{"formula": "Tl2SnZn2Te4", "sg": "C2/m", "xc": "HISS", "effective mass of electrons [m₀]": 0.21}
{"formula": "rock-salt MgO", "case": "+3% shear strain between [001] and [110]", "xc": "PBEsol", "strain energy per atom [meV/atom]": 3.796, "shearing stress [GPa]": 4.334}
{"formula": "SrHfPt2", "sg": "P4/mmm", "xc": "r2SCAN", "density of states N(E) averaged over approximately EF ± 0.2 eV [states/eV per atom]": 0.519, "average vF [10⁵ m/s]": 5.326}
{"formula": "Ta4CN", "sg": "P-3m1", "xc": "HSE06", "minimum optical phonon frequency ω_min at the Γ point (imaginary modes negative) [cm⁻¹]": 72.04}
{"formula": "Ag2CdSnS4", "sg": "Pm", "measured": "Ag2CdSnS4 (orthorhombic, Cmc21): density = 4.9521 g/cm³ (X-ray density)", "xc": "r2SCAN", "a [Å]": 6.779, "b-axis length [Å]": 4.025, "unit cell dimension c [Å]": 7.278, "density [g/cm3]": 4.809, "nearest-neighbor distance averaged over all atoms [Å]": 2.447, "conventional unit-cell parameter β [deg]": 90.60}
{"formula": "LaHgAsO", "sg": "P4/nmm", "xc": "LDA", "remark": "without LO-TO splitting", "highest Γ-point phonon frequency [cm⁻¹]": 398}
{"formula": "NiAuTe", "sg": "F-43m", "xc": "vdW-DF3-opt1", "C44 [GPa]": 8.99, "Poisson's ratio (Hill)": 0.452, "polycrystalline longitudinal sound velocity [km/s]": 3.413, "transverse acoustic velocity vT in polycrystalline form [km/s]": 1.014, "elastic Debye temperature θD [K]": 129.0}
{"formula": "ordered AgInSe1.5S0.5", "sg": "Pm", "xc": "r2SCAN", "remark": "without LO-TO splitting", "highest Γ-point phonon frequency [cm⁻¹]": 342}
{"formula": "MgSnN2", "sg": "I41/amd", "measured": "MgSnN2 (alloy, Fm-3m): band gap = 2.3 eV", "xc": "PBEsol", "computed E_gap [eV]": 1.71}
{"formula": "Cu2GeO2", "sg": "C2/c", "xc": "PET-MAD-S 1.6 (machine-learned potential)", "minimum optical phonon frequency ω_min at the Γ point (imaginary modes negative) [cm⁻¹]": 25.28}
{"formula": "epsilon-TiO", "xc": "HSE06", "density of states N(E) averaged over approximately EF ± 0.4 eV [states/eV per atom]": 0.078}
{"formula": "HfTaWMo", "sg": "Cmm2", "case": "on the lattice of TiTaWMo", "xc": "SG4", "density of states N(E) averaged over approximately EF ± 0.2 eV [states/eV per atom]": 0.916, "average vF [10⁵ m/s]": 4.641, "direction-averaged Drude plasma frequency [eV]": 7.335, "(ρλ)_avg over directions [10⁻¹⁶ Ω m²]": 6.223}
{"formula": "Cs2LaBiS4", "sg": "P2/m", "xc": "HSE06", "ΔEf [eV per atom]": -1.42}
{"formula": "CoAgSn4", "sg": "P4/mmm", "xc": "mBEEF", "density of states N(E) averaged over approximately EF ± 0.2 eV [states/eV per atom]": 0.475}
{"formula": "Pb3O4", "sg": "Pbam", "case": "+1.5% biaxial strain in the (100) plane, other dimensions held", "xc": "r2SCAN", "nearest-neighbor distance averaged over all atoms [Å]": 2.236, "min. O–1NN distance [Å]": 2.167, "longest O–neighbour distance in the first coordination sphere [Å]": 2.551}
{"formula": "Zr4Si2CN", "sg": "P-3m1", "case": "-2.25% biaxial strain in the (0001) plane, other dimensions held", "xc": "LDA", "density of states N(E) averaged over approximately EF ± 0.2 eV [states/eV per atom]": 0.325, "strain energy per atom [meV/atom]": 19.59, "mean in-plane stress (negative in compression) [GPa]": -9.715}